Simulation summary

tetragonal PaTlO4 (space group P-4m2) by PBEsol, of the electrons alone, at long wavelengths → index of refraction 2.663, double refraction 0.001
trigonal TiZr2N3 (space group P-3m1) by DFT-r2SCAN → formation energy per atom -1.9 eV per atom
monoclinic MgZnO4H4 (space group P2/m) by r2SCAN+rVV10 → formation energy per atom -1.6 eV per atom
orthorhombic HCN (space group Imm2) by r2SCAN+D3 → net magnetization 0.0 μB per atom
rhombohedral LiF (space group R3m) by DFT-r2SCAN → computed energy band gap 8.6 eV [observed: LiF (Fm-3m): band gap = 13.6 eV (direct)]
trigonal Y2CBr2 (space group P-3m1), temperature: 300 by r2SCAN+rVV10 → maximum over directions of the lattice thermal conductivity (LTC) at 300 K using r²SCAN with a dispersion correction 10.2 W/m-K, mean κ_lat at 300 K with no phonon–isotope scattering (r2SCAN phonon BTE) 7.27 W/m-K, τ_4ph⁻¹/τ_tot⁻¹ for heat-carrying modes (r2SCAN-BTE, T = 300 K) 6 %, thermal-conductivity-weighted median phonon mean free path at 300 K from r2SCAN BTE calculations 41.5 nm
Cs3BN2 (space group C2/c) by DFT-HSE06 → computed minimum direct band gap 2.73 eV
CuI (space group P4/nmm) by a calculation of effective masses (r2SCAN on HSE06+D3's structure, without spin-orbit coupling) → mh* along the lightest direction 0.64 m₀, effective hole mass mh* along the direction of largest mass 0.88 m₀, splitting between the top two valence bands at the VBM 0.00 eV, minimum CB to CB+1 separation ΔE_min around the CBM 0.99 eV, minimum splitting between the top two valence bands near the VBM 0.00 eV [observed: CuI (γ, F-43m): hole mass = 1.4 m_e]
trigonal Cu2YLiP2 (space group P-3m1) by DFT-r2SCAN → volume 15 Å3/atom
orthorhombic InPbLiSe3 (space group Cmcm) by DFT-r2SCAN → ion-clamped dielectric constant 10.96
trigonal Cu2SrKP2 (space group P-3m1) by r2SCAN+rVV10, for the best-conducting or the mean polarisation → threshold energy for interband transitions to give ε″ = 1 (most conductive or averaged polarisation) 0.49 eV, lowest plasmon energy for the most conductive or the average polarisation 1.61 eV
HfNbP (space group Pnma) by r2SCAN, from the Fermi surface → mean free-carrier plasma frequency ωpl 3.40 eV
cubic AlNiLiSi (space group F-43m) by DFT-r2SCAN → 300 K resistivity of 8-nm-wide square nanowires calculated with the r²SCAN functional 33.7 μΩ·cm
tetragonal Sn5CdP4 (space group I4/m), wavelength: 532, thickness: 10 by DFT-PBEsol → smallest eigenvalue of the plasma frequency tensor 5.06 eV, R(532 nm) 75 %, plasmonic quality factor −ε1/ε2 at 532 nm 0.81, L* 89, CIE a* -1, CIE b* -1
orthorhombic CdNaSb3 (space group Cmc2_1) by r2SCAN+rVV10 → volume 31 Å3/atom
monoclinic Nb10Ba3O20 (space group P2/m) by DFT-r2SCAN → ρ_calc 6.53 g cm⁻³, energy above the lowest-energy combination of other phases 41 meV per atom, cohesion energy 6.70 eV per atom, DOS at EF 0.20 per eV per atom
trigonal InPd3Mg3Sb2 (space group P3m1) by DFT-r2SCAN → volume 21 Å3/atom
BaAuSb (space group P63/mmc) by DFT-r2SCAN → volume-normalized absorption cross-section of a small spherical particle in water, averaged over λ = 400–700 nm 15.1 μm² per μm³
monoclinic NF8Br (space group Cm), gap: G0W0 by the Bethe-Salpeter equation (on r2SCAN's bands) → Eb^BSE (lowest singlet exciton) 3.431 eV, energy separation from S1 to the first bright excitonic state 0.000 meV, total oscillator strength density of the lowest-lying bright exciton 0.16 per nm³, oscillator strength f of the lowest-energy bright exciton, maximized over light polarization 0.5 per nm³, ΔEST 773.9 meV
hexagonal PtLi (space group P-6m2) by DFT-r2SCAN → ρ_calc 12.34 g cm⁻³, energy above the lowest-energy combination of other phases -72 meV per atom, cohesion energy 4.27 eV per atom, DOS at EF 0.28 per eV per atom
monoclinic Sn2CdBr6 (space group C2/m) by r2SCAN+rVV10 → lowest zone-centre optical mode frequency 27 cm^-1, maximum phonon frequency ω_max at Γ (with NAC) 179 cm^-1, average frequency of the IR-active modes 42 cm^-1
GaSe (space group P-6m2) by DFT-HSE06 → computed minimum direct band gap 1.60 eV [observed: smallest direct gap = 2.02 eV (2H epsilon layered hexagonal, 300 K, optical absorption)]
cubic ZrCs2F6 (space group Fm-3m) by DFT-PBEsol → volume 22 Å3/atom [observed: ZrCs2F6 (P-3m1): volume = 19.81 Å³/atom (diffraction)]
rhombohedral CsInC2O6 (space group R-3) by HSE06, of the electrons alone, at long wavelengths → double refraction 0.159, index of refraction 1.591
MgVO2 (space group P4/mmm) by r2SCAN+U → formation energy per atom -2.6 eV per atom
NaCuP (space group P63/mmc) by DFT-r2SCAN (remark: the magnetic order is undecided) → net magnetization 0.1 μB per atom
monoclinic MoSc2O6 (space group C2) by r2SCAN+rVV10 → volume 13 Å3/atom
cubic CoO (space group Fm-3m), transition: Néel by r2SCAN+U fit to orders, Monte Carlo → Néel temperature from energy mapping 283 K [observed: Néel temperature = 291 K (cubic)]
cubic Li9Na3As4 (space group Pm-3m) by DFT-r2SCAN → net magnetization 0.0 μB per atom
hexagonal LaSeF (space group P6_3/mmc), temperature: 300, carriers: holes, doping: 19 by AMSET in r2SCAN with spin-orbit coupling → μh (AMSET, 300 K) 12 cm²/Vs, S (AMSET, p = 10¹⁹ cm⁻³, T = 300 K) 298 μV/K, (S²σ)_max for hole doping (AMSET, T = 300 K) 13.1 μW/(cm K²)
cubic antiperovskite Li3OCl by DFT-r2SCAN → formation energy per atom -2.0 eV per atom
TlZr2N MAX phase by DFT-PBEsol → smallest principal value of the phonon-limited resistivity tensor at 300 K 34.40 μΩ·cm, maximum-to-minimum directional resistivity ratio 1.01, ρph(77 K) from Ziman's resistivity formula 4.61 μΩ·cm, phonon-limited temperature coefficient of resistivity α (300 K) 0.39 % per K, Drude scattering time τ at 300 K 12.3 fs, plasma frequency (PBEsol) 3.39 eV